Crystal  Symmetry  System  Theory  Remark  Result  expt.
orthorhombic Cd4 S3 Se1  Amm2, orthorhombic  -  MACE-MPA-0 (machine-learned potential)  -  formation energy -0.64 eV per atom  -
hexagonal Mo1 Se4 W1  P-6m2, hexagonal  chromium substituting for tungsten, 1 in 4  vdW-DF-cx  doubtful: it includes the strain energy of another functional's geometry  substitutional energy 0.35 eV  -
(100)-oriented monoclinic Ni1 Pd1 Si2 surface  P2_1, monoclinic  4.5 Å film  PBE  -  average distance from each atom to its closest neighbor 2.404 Å; slab thickness between the outermost nuclei 2.636 Å; min. internuclear distance 2.351 Å  -
SnGeSi2O8  C2  neutral O vacancy (site 2 of 4), 24-atom cell, from the pure elements  MACE-MPA-0 (machine-learned potential)  -  defect formation energy 3.92 eV  -
zinc-blende ZnSe  F-43m  (110) surface, 6.1 Å film  PET-OMAD-S (machine-learned potential)  -  surface energy per unit area 0.43 J m-2  surface energy = 0.6 J/m² ((110) face, fracture energy, fracture experiments)
Li2ZrN2  P-3m1  -  PBE  -  a 3.287 Å; cell length c 5.468 Å  a = 3.282, c = 5.46 Å
tetragonal Ge1 O8 Si1 Zr2  P-4m2, tetragonal  neutral oxygen monovacancy (next to 1 Ge and 1 Zr), 24-atom cell, from the pure elements  MACE-MPA-0 (machine-learned potential)  -  defect formation energy 4.40 eV  -
K2NiF4  I4/mmm  neutral F vacancy (2-fold site), 28-atom cell  PBE  doubtful: the moment doesn't fit the electron count, so bands are partly filled on this k-mesh  net spin magnetization integrated over the cell 0.788 Bohr magnetons; maximum local spin moment 1.596 Bohr magnetons  -
(010)-oriented orthorhombic Cd2 Te3 Zn1 surface  Imm2, orthorhombic  6.7 Å film  HSE06@PBE  -  CBM depth below vacuum 3.25 eV  -
(11-20)-oriented rhombohedral In1 K1 S2 surface  R-3m, rhombohedral  5.8 Å film  LDA  -  calculated direct gap Eg,dir 1.510 eV  -
(111)-oriented alpha-Ta surface  -  3.8 Å film  PBE  -  near-Fermi-level density of states (DOS, window half-width ≈ 0.2 eV) 1.061 states/eV per atom  -
trigonal Hf1 Pt3 Se4 Te4  P3m1, trigonal  2D sheet, 2 layers  r²SCAN+D3(BJ)  -  calculated direct gap Eg,dir 0.438 eV  -
rock-salt AgCl  Fm-3m  (001) surface, 16.6 Å film  r2SCAN  -  average distance from each atom to its closest neighbor 2.750 Å; slab thickness between the outermost nuclei 14.02 Å; min. internuclear distance 2.713 Å  -
monoclinic Nb1 S2 Se2 W1  Cm, monoclinic  2D sheet, 4 layers  r²SCAN+D3(BJ)  -  cleaving energy 0.57 J m-2  -
herzenbergite (SnS)  -  2D sheet, 5 layers  rev-vdW-DF2  doubtful  calculated band gap Eg 0.89 eV  SnS (Pnma): optical gap = 1.41 eV (film, 4 layers, 1.8 nm, optical absorbance)
CdMgZnO3  P1  -  PBEsol  -  formation energy -1.69 eV per atom  -